First-principles data

- CuAu-type CuInS2, (001) plane strained biaxially by +0.5%: HISS volume 21.3 Å³ per atom [experiment: unstrained CuInS2 (I-42d): volume 21.04 Å³/atom (diffraction)]
- Mg3Ti3In2 (Amm2): BEEF-vdW (remark: doubtful: it includes the strain energy of another functional's geometry) E_f 0.00 eV atom⁻¹
- CdMg2S2O (Cm): EV93 relative permittivity εr (electronic contribution, averaged over directions) 4.279, static refractive index n(0) averaged over directions 2.069
- Cd3Be2S4Se (R3m): DFT-HSE06 theoretical min. direct gap 1.740 eV